{"compound": "Ca4PdIn", "space_group": "C2/c, #15", "method": "r2SCAN", "electronic DOS in a window of about ±0.4 eV centered on the Fermi energy [states/eV per atom]": 0.620}
{"compound": "CaLaCo4", "space_group": "F-43m, #216", "system": "neutral antisite Ca on the Co sublattice, cell size N_atoms = 24", "method": "HSE06", "remark": "doubtful: the cells may be in different spin or electronic states, so their differences needn't come from the stated change", "electronic DOS in a window of about ±0.4 eV centered on the Fermi energy [states/eV per atom]": 0.438, "DOS spin polarization near EF [%]": -13.35, "net spin magnetic moment per cell [μB]": 17.97, "largest single-site spin moment (m_max) [μB]": 1.789}
{"compound": "Zr3Ni4Si4", "space_group": "Immm, #71", "system": "Zr-site Hf (12-fold site), 1/9 substitution", "method": "MS-PBEl", "electronic DOS in a window of about ±0.4 eV centered on the Fermi energy [states/eV per atom]": 0.389}
{"compound": "Sc6PAs5", "space_group": "C2/m, #12", "method": "PBEsol", "electronic DOS in a window of about ±0.4 eV centered on the Fermi energy [states/eV per atom]": 0.153}
{"compound": "Ni5Ga2Sb", "space_group": "I4/mmm, #139", "system": "neutral antisite Ga on the Sb sublattice, cell size N_atoms = 32", "method": "PBEsol", "electronic DOS in a window of about ±0.4 eV centered on the Fermi energy [states/eV per atom]": 0.562}
{"compound": "W2TiMoS8", "space_group": "Pmm2", "method": "GAM", "electronic DOS in a window of about ±0.4 eV centered on the Fermi energy [states/eV per atom]": 0.288}
{"compound": "Sb8Te3", "space_group": "C2/m", "method": "HSEsol", "electronic DOS in a window of about ±0.4 eV centered on the Fermi energy [states/eV per atom]": 0.120}
{"compound": "tetragonal copper chromite", "space_group": "I41/amd, #141", "method": "r2SCAN", "remark": "doubtful: the cell's symmetry or starting geometry may have kept it from a lower structure", "electronic DOS in a window of about ±0.4 eV centered on the Fermi energy [states/eV per atom]": 0.477}
{"compound": "Ag3TeS3", "space_group": "P21/m", "system": "neutral S vacancy (site 1 of 3), 28-atom cell", "method": "PBEsol", "electronic DOS in a window of about ±0.4 eV centered on the Fermi energy [states/eV per atom]": 0.310}
{"compound": "In3AlAs4", "space_group": "R-3m, #166", "system": "neutral antisite Al on the As sublattice (next to 6 In), cell size N_atoms = 32", "method": "HSEsol", "electronic DOS in a window of about ±0.4 eV centered on the Fermi energy [states/eV per atom]": 0.342}
{"compound": "Ti3Nb2W2N7", "space_group": "P3m1, #156", "system": "W-site Hf (site 2 of 2), 25% Hf substitution", "method": "HSE03", "electronic DOS in a window of about ±0.4 eV centered on the Fermi energy [states/eV per atom]": 0.364}
{"compound": "Ta11CdS24", "space_group": "P-62m, #189", "method": "r2SCAN-L", "electronic DOS in a window of about ±0.4 eV centered on the Fermi energy [states/eV per atom]": 0.472}
{"compound": "Ba2SrAu", "space_group": "P4/mmm, #123", "system": "Ba-site La, 1/16 substitution", "method": "PBEsol", "electronic DOS in a window of about ±0.4 eV centered on the Fermi energy [states/eV per atom]": 1.039}
{"compound": "D0c Pt3Al", "system": "Al-site Sb, 1/8 substitution", "method": "r2SCAN", "electronic DOS in a window of about ±0.4 eV centered on the Fermi energy [states/eV per atom]": 0.463}
{"compound": "Ba3In2Sn3", "space_group": "Cmcm, #63", "system": "Sn-site Cd (9-fold site), 8.33% Cd substitution", "method": "r2SCAN", "electronic DOS in a window of about ±0.4 eV centered on the Fermi energy [states/eV per atom]": 0.366}
{"compound": "enargite-type Cu3SbS4", "system": "Sb-site Ta, 1/4 substitution", "method": "vdW-DF2", "electronic DOS in a window of about ±0.4 eV centered on the Fermi energy [states/eV per atom]": 0.247}
{"compound": "Rh8FeCo", "space_group": "Cmmm, #65", "method": "r2SCAN", "electronic DOS in a window of about ±0.4 eV centered on the Fermi energy [states/eV per atom]": 1.146, "DOS spin polarization near EF [%]": -2.69, "largest single-site spin moment (m_max) [μB]": 3.152}
{"compound": "MgPd2Cu", "space_group": "P4/mmm", "system": "neutral C interstitial, 32-atom cell", "method": "HSE06", "electronic DOS in a window of about ±0.4 eV centered on the Fermi energy [states/eV per atom]": 0.218}
{"compound": "SrRuO3", "space_group": "P63/mmc", "experiment": "SrRuO3 (Pnma): ordered moment = 1.4 μB (for Ru, at a low temperature, by neutron diffraction, on a powder)", "method": "rMS-RPBEl", "electronic DOS in a window of about ±0.4 eV centered on the Fermi energy [states/eV per atom]": 0.365, "DOS spin polarization near EF [%]": -20.16, "largest single-site spin moment (m_max) [μB]": 0.695}
{"compound": "Co2ZrSi2", "space_group": "I4/mmm, #139", "system": "Co-site Pt, 1/10 substitution", "method": "HSE06", "electronic DOS in a window of about ±0.4 eV centered on the Fermi energy [states/eV per atom]": 0.300}
{"compound": "Ir3PtGe4", "space_group": "Pm, #6", "method": "vdW-DF-cx", "electronic DOS in a window of about ±0.4 eV centered on the Fermi energy [states/eV per atom]": 0.371}
{"compound": "Ba3Au2Zn2P4", "space_group": "P-3m1", "system": "Hg substituting for Zn, 1 in 8", "method": "optPBE-vdW", "electronic DOS in a window of about ±0.4 eV centered on the Fermi energy [states/eV per atom]": 0.172}
{"compound": "scandium monogermanide", "space_group": "Pnma, #62", "system": "Ge-site Pb, 6.25% Pb substitution", "method": "r2SCAN", "electronic DOS in a window of about ±0.4 eV centered on the Fermi energy [states/eV per atom]": 0.465}
{"compound": "SnGe13", "space_group": "P1, #1", "system": "neutral Ge vacancy (site 2 of 13), cell size N_atoms = 28", "method": "GFN1-xTB (tight binding)", "electronic DOS in a window of about ±0.4 eV centered on the Fermi energy [states/eV per atom]": 0.302}
{"compound": "Hf2Zr2N3", "space_group": "P-1, #2", "system": "neutral N vacancy (next to 2 Hf and 4 Zr), cell size N_atoms = 28", "method": "PBEsol", "electronic DOS in a window of about ±0.4 eV centered on the Fermi energy [states/eV per atom]": 0.393}
{"compound": "B2 ruthenium aluminide", "system": "Ru-site Nb, 1/16 substitution", "method": "r2SCAN", "electronic DOS in a window of about ±0.4 eV centered on the Fermi energy [states/eV per atom]": 0.571}
{"compound": "Ta4W3Mo4", "space_group": "C2/m", "system": "neutral W vacancy (next to 4 Mo, 2 Ta and 2 W), 44-atom cell", "method": "rev-vdW-DF2", "electronic DOS in a window of about ±0.4 eV centered on the Fermi energy [states/eV per atom]": 0.644}
{"compound": "Ta12GeSe23", "space_group": "P31m, #157", "method": "r2SCAN+D3(BJ)", "electronic DOS in a window of about ±0.4 eV centered on the Fermi energy [states/eV per atom]": 0.626}
{"compound": "NbSn4S6Se4", "space_group": "P3m1, #156", "method": "optB88-vdW", "electronic DOS in a window of about ±0.4 eV centered on the Fermi energy [states/eV per atom]": 0.186}
{"compound": "CoNiAl6", "space_group": "P-6m2, #187", "method": "TPSS", "electronic DOS in a window of about ±0.4 eV centered on the Fermi energy [states/eV per atom]": 0.328}
{"compound": "Lu4Se3S", "space_group": "Pm-3m, #221", "system": "neutral Lu vacancy (next to 2 S and 4 Se), cell size N_atoms = 32", "method": "PBEsol", "electronic DOS in a window of about ±0.4 eV centered on the Fermi energy [states/eV per atom]": 0.413}
{"compound": "Sr3Fe2CoO9", "space_group": "P-3m1, #164", "system": "Sr-site Ca (site 2 of 2), 1/9 substitution", "method": "r2SCAN", "remark": "doubtful", "electronic DOS in a window of about ±0.4 eV centered on the Fermi energy [states/eV per atom]": 0.242}